Calculated properties

We ran PBE+U on Sr4MnRe2O12 [R3m] and found that its largest spin moment on one atom is 4.430 μB. We ran WC on cubic perovskite rubidium manganese fluoride and found that its largest spin moment on one atom is 4.302 μB. We ran PBE+U on Pb3NiEu5 [P63/mcm] and found that its largest spin moment on one atom is 6.760 μB. We ran rev-vdW-DF2 on CrInBr3 [P21/c] (biaxial ε_∥ = -1.5%, (001) plane) and found that its largest spin moment on one atom is 3.640 μB, its energy relative to the unstrained cell is 1.082 meV/atom and its mean in-plane stress, positive in tension is -0.376 GPa. When FeCoF4 [Cmmm] (-2.4% uniaxial strain along [010], other dimensions held) is calculated with HSE, the largest spin moment on one atom is 3.727 μB. We ran PBE+U on Cr2BaF10 [Fmm2] and found that its largest spin moment on one atom is 2.020 μB. We ran PBE+U on FeRuSr3O6 [R-3c] and found that its largest spin moment on one atom is 3.850 μB. In experiments on MnF2 (P42/mnm), the ordered moment is 5 μB (rutile, for Mn). We ran r²SCAN on rutile-type manganese(II) fluoride and found that its largest spin moment on one atom is 4.605 μB. When CaMn2PAs [P3m1] is calculated with GGA-PBE, the largest spin moment on one atom is 3.462 μB, the shear modulus (Hill average) is 36.18 GPa, the Young's modulus (Hill average) is 90.48 GPa, the elastic constant C11 is 101.2 GPa, the elastic constant C12 is 44.50 GPa and the elastic constant C13 is 33.41 GPa. We ran GGA-PBE on Cr2CoB [I-4] and found that its largest spin moment on one atom is 0.000 μB. We ran PBE+U on CoPtKF5 [Imma] and found that its largest spin moment on one atom is 2.770 μB. When CoF2 (P42/mnm) is measured, the ordered moment is 2.57 μB (for Co, at a low temperature). When rutile-type cobalt fluoride is calculated with HSE, the largest spin moment on one atom is 2.789 μB.